DFT results

PBEsol0 gives HgZn2SeTe2 (space group P3m1) a calculated smallest direct gap of 0.452 eV. PBEsol gives CuAgBr2 (space group R3m) a volume of 25 Å³/atom. LDA+U predicts that zinc-blende ZnO (remark: without LO-TO splitting) has a top optical phonon of 426 cm-1. Experiment gives ZnO (P63mc) a highest zone-centre phonon of 552 cm⁻¹ (the silent B1 mode, at 10 K, by inelastic neutron scattering, on a single crystal). PBE gives Ta5FeB4 (space group P-3m1) a lattice constant a of 3.195 Å and a lattice constant c of 29.52 Å. LDA gives Sc2In3GaN6 (space group Cm) (-2.4% biaxial strain parallel to (001)) a mean electron mass of 0.26 m_e. PET-OMAD-S (machine-learned potential) predicts that β-Ag2Te has a volume of 22 Å³/atom. When it is measured, the volume is 22.56 Å³/atom (297 K, diffraction). LDA predicts that Sn3ZrS4Se4 (space group P-3m1) (cell parameters taken from Sn3GeS4Se4) has a hole mass (harmonic mean over directions) of 0.494 m_e. PBEsol gives tetragonal CsO2 (under 1.5 GPa pressure) a density of states within about 0.2 eV of the Fermi level of 2.016 states/eV per atom and a mean Fermi velocity of 1.074 10⁵ m/s. PBE gives ordered CsCl0.6Br0.4 (space group Cmmm) a hole mass (harmonic mean over directions) of 1.286 m_e. SevenNet-l3i5 (machine-learned potential) gives VGeAl (space group Fdd2) (remark: without LO-TO splitting) a top optical phonon of 350 cm-1. r2SCAN gives Si3C5 (space group P-43m) (-2.25% biaxial strain parallel to (001)) a lowest optical phonon at the zone centre (negative if imaginary) of 397.0 cm⁻¹. PBE predicts that Na2BaSi4 (space group Ima2) has a lowest optical phonon at the zone centre (negative if imaginary) of 30.50 cm⁻¹. LDA gives HfWZr2Si4 (space group Pm) (cell parameters taken from HfWTi2Si4) a density of states within about 0.2 eV of the Fermi level of 0.448 states/eV per atom. LDA predicts that ordered Ti0.75Hf0.25 (space group P6_3/mmc) has a volume of 17 Å³/atom. PBE predicts that ScInAlN3 (space group P3m1) (-0.75% biaxial strain in the (10-10) plane) has a hole mass (harmonic mean over directions) of 0.694 m_e. r2SCAN gives AlTaO4 (space group P-4m2) (remark: doubtful: it includes the strain energy of another functional's geometry) an energy of formation of -3.0 eV/atom.